Computed values

tetragonal FeCo₃Zn₄ (P4/mmm), -1.5% (001) biaxial strain by r2SCAN meta-GGA → volume per atom 12.1 A^3/atom
cubic SrHfO₃ (Pm3̄m) by r2SCAN meta-GGA → theoretical Eg (direct) 4.667 eV; vs measured: SrHfO3 (Pnma): band gap 6.1 eV (film, spectroscopic ellipsometry)
monoclinic Sr₂Cu₂ZrSe₅ (C2/m), +3% [010] uniaxial strain by HSE06 hybrid DFT → theoretical Eg (direct) 0.945 eV
orthorhombic BAl₆P₂As₅ (Imm2) by GFN1-xTB (tight binding) → volume per atom 20.2 A^3/atom
BaIn6Si2 (P4/mmm) by DFT (PBEsol) → volume per atom 25.2 A^3/atom
trigonal NiPd₂In₃ (P3m1) by r2SCAN meta-GGA → theoretical E_gap 0.00 eV
tetragonal Ti₅In₄Al (P4/mmm) by MACE-MPA-0 (machine-learned potential) → min. optical phonon freq. at Γ (imag. as negative) 50.76 cm-1
MoZr2N (Immm) by r2SCAN meta-GGA → volume per atom 16.8 A^3/atom
tetragonal Pb₃SiO₅ (I4/mcm) by DFT (PBEsol) → electron effective mass 0.58 m₀
orthorhombic BaMn₂NP (Cmcm), under an applied pressure of 7.5 GPa by PBEsol+DMFT (remark: not the ground state) → max. long-lived d moment (PM state) 1.635 Bohr magnetons, highest instantaneous on-site magnetic moment of the d electrons 2.535 Bohr magnetons, QP mass enhancement 3.506
Ba2Ca2SbBiSe (I4mm) by PET-MAD-S 1.6 (machine-learned potential) → Voigt–Reuss–Hill shear modulus 21.60 GPa, Hill-averaged Young's modulus 53.69 GPa, C11 88.05 GPa, C12 7.02 GPa, C13 10.52 GPa, C33 80.80 GPa
hexagonal TiSiC₂ (P6₃mc), cell parameters taken from HfSiC₂ by B3LYP → theoretical Eg (direct) 2.504 eV
Fe₂AlB₂ MAB phase by DFT-LDA → electronic density of states near the Fermi level (within about 0.2 eV) 0.681 states/eV per atom, spin polarization ratio near the Fermi energy -7.18 %, largest single-site spin moment (m_max) 0.962 Bohr magnetons; vs measured: ordered moment 1.19 μB (powder, for Fe, 2 K, saturation magnetization per Fe atom)
tetragonal CsRbWO₄ (I4̄) by HSE06 hybrid DFT → volume per atom 31.4 A^3/atom
tetragonal Sc₅Ag₄Si (P4/mmm) by PET-OMat-S (machine-learned potential) → ΔHf -0.34 eV atom⁻¹
triclinic C₈H₇BrO₂Ru (P1̄), under an applied pressure of 4 GPa by HSE06+D3(BJ) → theoretical Eg (direct) 3.803 eV